Computed values

rock-salt lithium bromide by r2SCAN meta-GGA -> incompressibility 28 GPa; vs expt.: bulk modulus = 23.52 GPa (NaCl structure, ultrasonic)
rhombohedral ScAlSiO [R-3m, rhombohedral] by SevenNet-l3i5 (machine-learned potential) -> incompressibility 84 GPa
trigonal In2AlSb3 [P3m1, trigonal] by r2SCAN meta-GGA -> incompressibility 47 GPa
tetragonal Sc2O2Se [I-4m2, tetragonal] by SevenNet-0 (machine-learned potential) -> incompressibility 113 GPa
L12 Ni3Ge [Pm-3m] by DFT-LDA -> incompressibility 244 GPa
cubic BiTiO3 [Pm-3m, cubic] by PET-OMat-S (machine-learned potential) -> incompressibility 179 GPa
rhombohedral Sc7InN8 [R-3m, rhombohedral] by PET-OMat-S (machine-learned potential) -> incompressibility 192 GPa
orthorhombic PtCuAl [Imma, orthorhombic] by PET-OMat-S (machine-learned potential) -> incompressibility 154 GPa
orthorhombic Mn3Co2Ni [Cmmm, orthorhombic] by PET-OMat-S (machine-learned potential) -> incompressibility 161 GPa
tetragonal HfZrGe2O8 [I-4m2, tetragonal] by DFT (PBE) -> incompressibility 194 GPa
cubic BaCaNb2O6 [Fm-3m, cubic] by DFT (PBEsol) -> incompressibility 190 GPa
L12 HfIr3 by PET-OMat-S (machine-learned potential) -> incompressibility 271 GPa; vs expt.: bulk modulus = 279 GPa (powder, high-pressure X-ray diffraction)